Simulation summary

[DFT-LDA] K2BiSbTe4 in C2/m, #12 (remark: doubtful: it includes the strain energy of another functional's geometry): heat of formation = -0.56 eV per atom
[GW (G0W0 from PBE)] rock-salt CaSe in Fm-3m: calculated smallest direct gap = 4.604 eV; vs lab value: smallest direct gap 4.9 eV
[PBE+rVV10L] Sn4SiGe3 in P3m1, #156, biaxially strained by -1.5% in the (0001) plane: electronic density of states near the Fermi level (within about 0.2 eV) = 0.132 states/eV per atom
[rev-vdW-DF2] MnPTe3 in C2, #5: mean distance between the Te site and its first-shell neighbors = 2.564 Å
[DFT (PBE)] YCo4Ni in P-6m2, #187: heat of formation = -0.14 eV per atom
[DFT (PBEsol)] Mn3Pd in P-6m2, #187 (remark: doubtful): ρ = 9.737 g/cm3, mean NN distance = 2.440 Å, cell parameter a = 2.559 Å, cell length c = 8.157 Å, average nearest-neighbor distance at the 12-coordinate Mn site = 2.519 Å
[revPBE] BaCaNb2O6 in P4/mmm, #123, biaxially strained by -4.5% in the (001) plane: strain-induced change in total energy = 70.61 meV/atom, mean biaxial stress (tension positive) = -20.94 GPa
[HSE06@PBE] 3R-MoS2: calculated smallest direct gap = 2.349 eV